First-principles data

| formula | symmetry | case | theory | result | experiment |
|---|---|---|---|---|---|
| theta-aluminum(III) oxide | - | uniaxial [010] strain of -0.8% | LDA | V/N 9 Å³ per atom | unstrained Al2O3 (C2/m): volume = 9.37 Å³/atom (diffraction) |
| cubic Co<sub>4</sub>HfAl<sub>3</sub> | Im-3m | - | PW91 | DOS within ~0.2 eV of E<sub>F</sub> 0.530 states/eV per atom; degree of spin polarisation around E<sub>F</sub> 42.24 %; maximum site-projected spin moment 0.279 Bohr magnetons | - |
| monoclinic Hf<sub>2</sub>ZrGeO<sub>8</sub> | P2/m | (001) plane strained biaxially by -1% | HSE06@PBE | computed lowest direct band-gap energy E<sub>dir</sub> 4.464 eV | - |
| rhombohedral HgPbSTe | R3m | under an applied pressure of 2 GPa | r²SCAN | unit cell dimension a 4.233 Å; length of lattice vector c 25.46 Å; ρ 7.153 g/cc; average nearest-neighbor distance 2.747 Å; avg. 1NN shell distance (Pb site) 2.994 Å | - |